Computed values

In experiments on Sr2IrO4 (I41/acd), the band gap is 0.62 eV (approximate value). According to r²SCAN+DMFT at 600 K with no U on the anions, Sr2IrO4 (I4/mmm) has an optical spectral weight ratio SW_DMFT/SW_band (0.5 eV cutoff) of 85 %, a daylight transmittance at a film thickness of 10 nm from dynamical mean-field theory of 87 %, a DMFT-calculated solar-weighted absorptance of the optically smooth metal of 74 %, an α(633 nm) from DMFT of 3.9 per μm, a 633 nm optical reflectivity within DMFT of 11 % and a PM-phase bandgap E<sub>g</sub> in the DMFT calculation of optical spectra of 0.0 eV. According to r2SCAN, orthorhombic Sr<sub>3</sub>CaS<sub>4</sub> (Cmmm) has a shear modulus of 37 GPa and a Young's modulus (Y) of 90 GPa. Experiment gives ZnGa2O4 (Fd-3m) a thermal conductivity of 22.1 W/(m K) (single crystal, 295 K, laser flash diffusivity) and a thermal conductivity of 22.9 W/(m K) (single crystal, 295 K, 2-omega method). According to Boltzmann equation in PET-MAD, on a structure that the potential relaxed and DFT didn't, cubic ZnGa<sub>2</sub>O<sub>4</sub> (Fd-3m) (temperature: 300) has a relative weight of the Wigner coherence term in κ<sub>lat</sub> at 300 K (BTE with an ML interatomic potential) of 3.50 %, a four-phonon scattering fraction for heat-carrying phonons at 300 K (BTE, MLIP) of 3.3 %, a Λ at κ<sub>cum</sub>/κ<sub>L</sub> = 0.5 (MLP-based phonon BTE, 300 K) of 117.7 nm, a κ<sub>ph</sub>(300 K) along a from Boltzmann transport with a machine-learned force field of 21.06 W m-1 K-1, a lattice contribution to the thermal conductivity along b at 300 K (Boltzmann transport, ML interatomic potential) of 21.06 W m-1 K-1 and a lattice thermal conductivity along [001] at 300 K obtained by solving the BTE with MLIP force constants of 21.06 W m-1 K-1. At the r2SCAN level, melilite-type Ca<sub>2</sub>BeSi<sub>2</sub>O<sub>7</sub> shows a κ<sub>ph</sub>,a (300 K, r2SCAN BTE) of 3.90 W m-1 K-1, a κ<sub>L</sub> along b at 300 K (r2SCAN, phonon BTE) of 3.90 W m-1 K-1, a κ<sub>ph</sub> ∥ c (300 K, BTE, r2SCAN) of 2.74 W m-1 K-1, a Λ<sub>50</sub> at 300 K (phonon BTE, r2SCAN) of 16.6 nm, a lattice contribution to the thermal conductivity at 300 K (directional average, single isotope per element, r2SCAN + BTE) of 3.54 W m-1 K-1 and a four-phonon scattering rate of heat-carrying phonons normalized to their total rate at 300 K (Boltzmann equation, r2SCAN functional) of 19.4 %. At the r2SCAN level, the (110) face of cubic V<sub>3</sub>InN (Pm-3m) shows a work function of 3.86 eV. At the r2SCAN level, cubic NbO (Pm-3m) shows an intermediate-to-maximum principal plasma frequency ratio of 1, an α<sub>sol</sub> (flat surface) of 42 %, a visible light transmittance of a film 10 nm thick of 22 %, a plasmonic FOM (−Re ε/Im ε) at 633 nm of 0.05, a reflectivity at 633 nm of 55 % and a reflectance difference between polarizations at 633 nm of 0 points. According to r2SCAN, tetragonal Mg<sub>2</sub>CdZn<sub>2</sub>Te<sub>5</sub> (I-4m2) has a volume of 31.9 Å^3/atom. According to HSE06, In2Te2S (Imm2) has a κ<sub>L</sub> along the highest-κ<sub>L</sub> direction (BTE, HSE06, 300 K) of 5.76 W m-1 K-1. At the PBEsol, with HSE06's band energies level, 2H-WS<sub>2</sub> (P6<sub>3</sub>/mmc) (carriers: both) shows an acoustic-phonon resistivity share ρ<sub>ac</sub>/ρ for electrons (nearest 5%) of 25 %, a m*<sub>DOS</sub> (electrons, HSE06 bands) of 1.80 m_0, a hole mobility μ<sub>h</sub> along the most favorable axis, calculated with full matrix elements of 820 cm²/(V s), a μ<sub>h</sub> ⊥ c (tetragonal, trigonal or hexagonal) of 820 cm²/(V s), a hole mobility parallel to the c axis of a uniaxial crystal of 430 cm²/(V s) and a hole weighted mobility μ<sub>w</sub> (mobility × DOS mass^(3/2)) of 340 cm²/(V s). According to phonons alone in r²SCAN, at 300 K, orthorhombic La<sub>2</sub>Rh (Pnma) has an electronic mean free path ℓ at T = 300 K calculated with r²SCAN of 2.1 nm. At the r2SCAN level, triclinic Bi<sub>6</sub>OsO<sub>12</sub> (P-1) (remark: the magnetic order is undecided) shows a max. atomic moment of 0.85 Bohr magnetons, a μ<sub>0M</sub> of 0.00 T and an absolute value of the spin polarization at E<sub>F</sub> of 0.00 %. According to r2SCAN, Ta6Zn7 (R-3m) has a magnetic moment per atom of 0.00 μ_B/atom. Experiment gives NdGaO3 (Pnma) a band gap of 3.8 eV (single crystal). At the HSE06 level, orthorhombic NdGaO<sub>3</sub> (Pnma) (remark: 4f levels left out) shows a computed VBM–CBM gap of 5.60 eV. At the Boltzmann equation in r²SCAN+rVV10, with Pt's mass set to 106.4 level, trigonal PtSe<sub>2</sub> (P-3m1) (temperature: 300, mass of: Pt, mass: 106.4) (remark: relaxed again to a c axis 10% shorter than its try's) shows a r²SCAN BTE mode-averaged phonon linewidth normalized by frequency at 300 K with mass substitution on one element of 0.32 %, a wave-like tunneling fraction of the lattice thermal conductivity at 300 K from the Boltzmann transport equation in r2SCAN with the mass of one element altered of 0.18 %, a four-phonon scattering fraction for heat-carrying modes at 300 K from the Boltzmann transport equation with r2SCAN and an altered atomic mass for one element of 4.3 % and a phonon mean free path at 50% cumulative lattice thermal conductivity at 300 K (BTE, r2SCAN, one element's mass changed) of 81.4 nm. At the r²SCAN+U level, Li3Ni4SbO8 (C2/m) shows a shear modulus of 80 GPa and a Young's modulus (Y) of 202 GPa. According to Boltzmann equation in the hybrid HSE06, with Na's mass set to 6.9, tetragonal Na<sub>2</sub>BaGeO<sub>4</sub> (I-42m) (temperature: 300, mass of: Na, mass: 6.9) has an average lattice thermal conductivity at 300 K from the Boltzmann transport equation (HSE06, mass of one element changed) of 2.44 W m-1 K-1, a phonon thermal conductivity κ<sub>ph</sub> in the best heat-conducting direction at 300 K from HSE06 Boltzmann transport, with the mass of one atomic species altered of 2.57 W m-1 K-1, a lattice thermal conductivity along the least conductive direction at 300 K (BTE, HSE06, atomic mass of one element changed) of 2.17 W m-1 K-1, a lattice thermal conductivity anisotropy ratio κ<sub>max</sub>/κ<sub>min</sub> at 300 K (BTE, HSE06, one element's mass changed) of 1.19, a mean lattice thermal conductivity κ<sub>l</sub> at 300 K from HSE06 Boltzmann transport, with all elements monoisotopic and one assigned a different mass of 2.44 W m-1 K-1 and a HSE06-BTE average phonon linewidth normalized by frequency at 300 K with mass substitution on one element of 4.14 %. At the r2SCAN level, the (001) face of keutschite (AgCu<sub>2</sub>AsS<sub>4</sub>) (remark: may be polar) shows a specific surface energy of 0.57 J/m2. At the r2SCAN level, orthorhombic Zr<sub>4</sub>Os<sub>2</sub>In<sub>5</sub> (Pbam) shows a shear modulus of 53 GPa and a Young's modulus (Y) of 136 GPa. At the r2SCAN level, the (113) face of tetragonal TiNb<sub>4</sub>Mo<sub>3</sub> (P4/mmm) shows a specific surface energy of 2.68 J/m2. At the r²SCAN with independent particles and HSE06's gap, at long wavelengths level, BaBi2O6 (P-31m) (gap: HSE06, wavelength: 589, thickness: 500) shows a static refractive index in the independent-particle approximation of 1.97 and an independent-particle birefringence Δn in the long-wavelength limit of 0.064. At the r²SCAN+rVV10 level, monoclinic Hg<sub>2</sub>Ge<sub>2</sub>Sb<sub>3</sub>P (C2) shows a Λ<sub>50</sub> at 300 K (phonon BTE, r2SCAN) of 9.2 nm and a four-phonon scattering rate of heat-carrying phonons normalized to their total rate at 300 K (Boltzmann equation, r2SCAN functional) of 26.9 %. According to r2SCAN, the (100) surface of Cs2HfTe3 (C2/c) has an E<sub>vac</sub> − E<sub>VBM</sub> of 3.77 eV. According to r2SCAN, Ca7Ge3N2 (C2/m) has a magnetic moment per atom of 0.00 μ_B/atom. At the r2SCAN level, tetragonal Fe<sub>5</sub>Co<sub>4</sub> (I4/mmm) shows a magnetic moment per atom of 2.39 μ_B/atom. According to MPB, on r²SCAN with the gap of HSE06, monoclinic Ca<sub>2</sub>ScTaO<sub>6</sub> (P2<sub>1</sub>/c) has a shortest wavelength with anomalous dispersion in a waveguide of 599 nm. According to r2SCAN, cubic Zr<sub>4</sub>NiRu<sub>3</sub> (Im-3m) has a formation enthalpy of -0.60 eV/atom. According to PBEsol, zincblende MgTe (temperature: 300) has a phonon thermal conductivity κ<sub>ph</sub> in the best heat-conducting direction at 300 K (Boltzmann transport, PBEsol functional) of 10.73 W m-1 K-1, an average lattice thermal conductivity of the isotopically pure crystal at 300 K (BTE, PBEsol) of 11.07 W m-1 K-1, a τ<sub>4ph</sub>⁻¹/τ<sub>tot</sub>⁻¹ of heat-carrying modes (300 K, BTE, PBEsol) of 21.0 %, a Λ<sub>50</sub> (PBEsol phonon BTE, 300 K) of 174.0 nm, a κ<sub>lat</sub> (a axis, 300 K, PBEsol BTE) of 10.73 W m-1 K-1 and a κ<sub>ph</sub>,b (300 K, PBEsol BTE) of 10.73 W m-1 K-1. According to r²SCAN+rVV10, rhombohedral Tm<sub>2</sub>SnTe (R-3m) has a volume of 28.6 Å^3/atom. At the r²SCAN, with independent particles level, tetragonal Na<sub>2</sub>Ga<sub>5</sub>Ge<sub>3</sub> (P-4m2) shows an imaginary refractive index k of the film at 193 nm of 2.24 and an optical constant n of the film at a wavelength of 193 nm of 0.51. According to a fit to the RPA's screening (on r²SCAN's bands), orthorhombic RuC<sub>4</sub>O<sub>4</sub> (Ibam) has a range-separation parameter μ of 1.25 Å⁻¹. According to the Bethe-Salpeter equation for an X-ray absorption spectrum (on r²SCAN's bands), fluorite CdF2 (Fm-3m) has a Bethe–Salpeter F 1s photoabsorption cross section at the lowest-energy peak of 1.40 Mb. At the AMSET without the carriers' screening of phonons (r²SCAN's bands fitted to HSE06's, with spin-orbit coupling) level, hexagonal InGa<sub>3</sub>Se<sub>4</sub> (P6<sub>3</sub>mc) shows a Fröhlich scattering fraction for electrons in the impurity-free crystal at 900 K of 89 %, an n-type power factor anisotropy at 900 K (AMSET, best-axis peak over worst-axis value at the same doping) of 23.0, an n-type PF_max at 900 K (AMSET, best axis) of 21.3 μW/(cm K²), an electron conductivity σ<sub>n</sub> at 900 K (10¹⁹ electrons/cm³, AMSET) of 91 S/cm and an AMSET carrier mobility at an n-type doping level of 10¹⁹ cm⁻³ and T = 900 K of 57 cm²/(V s).